First-principles data

[DFT (r2SCAN)] Si1 Ti3 (I-4): formation enthalpy = -0.51 eV atom⁻¹
[DFT (r2SCAN)] Ti6NbN7 (R-3), no spin: formation enthalpy = -1.84 eV atom⁻¹
[PBE0] CaNb2O6 (P-3): formation enthalpy = -2.96 eV atom⁻¹ [observed: CaNb2O6 (Pbcn): formation enthalpy = -2675.2 kJ/mol (298 K)]
[DFT (r2SCAN)] TiV2N3 (R-3m): formation enthalpy = -1.42 eV atom⁻¹
[r2SCAN+U] Mg1 O2 (Pa-3): formation enthalpy = -1.97 eV atom⁻¹ [observed: formation enthalpy = -148.9 kcal/mol (298 K)]
[r2SCAN+rVV10] HgCdZn (I4mm): formation enthalpy = 0.07 eV atom⁻¹
[r2SCAN+rVV10] Bi8 Te9 (R-3m): formation enthalpy = -0.24 eV atom⁻¹ [observed: formation enthalpy = -286.9 kJ/mol (powder, 298 K, EMF of concentration cells)]
[DFT (r2SCAN)] Ac1 H1 O1 (Pnma): formation enthalpy = -2.36 eV atom⁻¹
[DFT (r2SCAN)] TlInS2 (I4cm): formation enthalpy = -0.68 eV atom⁻¹
[r2SCANh] La4 O24 Pb4 Ti7 (I4/mmm): formation enthalpy = -3.08 eV atom⁻¹
[DFT (r2SCAN)] Ca1 N2 O2 Y3 (P3m1): formation enthalpy = -2.34 eV atom⁻¹
[DFT (r2SCAN)] Mo1 Si1 Tc1 (P-62m): formation enthalpy = -0.32 eV atom⁻¹
[DFT (r2SCAN)] CaYTe2 (P4/nmm): formation enthalpy = -1.72 eV atom⁻¹
[DFT (r2SCAN)] BeGaNS (P3m1): formation enthalpy = -0.89 eV atom⁻¹
[DFT (r2SCAN)] S3 Se1 Zn4 (I-42m): formation enthalpy = -0.94 eV atom⁻¹
[B3LYP] F6 Hg3 O2 Sn1 (R-3m): formation enthalpy = -1.60 eV atom⁻¹
[DFT (r2SCAN)] O8 Sr1 Te3 (P4_2/m): formation enthalpy = -1.56 eV atom⁻¹
[r2SCAN+rVV10] Bi8 S14 W7 (P3): formation enthalpy = -0.62 eV atom⁻¹
[DFT (r2SCAN)] Co1 Li1 O2 (Pnma): formation enthalpy = -1.70 eV atom⁻¹ [observed: Co1 Li1 O2 (R-3m): formation enthalpy = -679.6 kJ/mol (powder, 300 K)]
[DFT (r2SCAN)] Fe1 Ni3 (P6_3/mmc): formation enthalpy = -0.11 eV atom⁻¹
[DFT (r2SCAN)] B4 Fe1 Mn2 (Immm): formation enthalpy = -0.28 eV atom⁻¹
[r2SCAN+U] MgNi3O7 (R-3): formation enthalpy = -1.12 eV atom⁻¹
[revTPSS] Fe3 Rh1 (Fm-3m): formation enthalpy = -0.01 eV atom⁻¹
[r2SCAN+rVV10] Au1 Sb1 Te1 (P-1): formation enthalpy = -0.11 eV atom⁻¹